Simulation summary

| Crystal | Symmetry | Case | Theory | Remark | Net magnetic moment [μB/atom] | experiment |
|---|---|---|---|---|---|---|
| CsVBr3 | No. 194 | ferromagnetic (0001) planes stacked antiferromagnetically | PW91 | - | 0.00 | - |
| D022 VPd3 | No. 139 | under biaxial strain of -2.4% in the (001) plane | PBEsol | - | 0.09 | - |
| Mn3Ti2Si3 | No. 46 | - | PBE | - | 0.18 | - |
| 6H-caesium manganese fluoride | - | - | PBE+U | - | 0.00 | - |
| WVO4 | P21/c | spins alternating (001) planes | r2SCAN | - | 0.00 | - |
| B2 TiCu | Pm-3m | started as CsCl type | r2SCAN | - | 0.49 | - |
| dimanganese trisulfide (Mn2S3) | No. 167 | - | LDA | not the ground state | 0.80 | - |
| Y2Co7B3 | No. 191 | - | PBE | - | 0.32 | saturation moment per atom 0.1767 μB (polycrystal, 4.2 K, magnetisation to 9 T) |
| Sr2TiRuO6 | No. 87 | under biaxial strain of +1.2% in the (001) plane | PBE | - | 0.20 | - |
| fcc cobalt metal | - | - | PBE | - | 1.67 | saturation moment per atom 1.74 μB (fcc, saturation magnetization) |
| MgMnSi2O6 | C2/c | - | PBE+U | - | 0.00 | - |
| Sr4MnVO8 | No. 65 | - | PBE+U | - | 0.00 | - |
| Ba2CoSe2O6Cl2 | No. 58 | uniaxially strained by -1.5% along [010] | PBEsol | - | 0.23 | - |
| PdPtNi | No. 156 | - | PBEsol | - | 0.47 | - |
| Mn3Ge | No. 221 | cell parameters taken from Ni3Ge | SCAN | - | 1.41 | unstrained Mn3Ge (D0_22, I4/mmm): saturation moment per atom 0.23 μB (298 K, composition Mn3.4Ge) |
| VCl3 | - | sheet | PBEsol | - | 0.50 | - |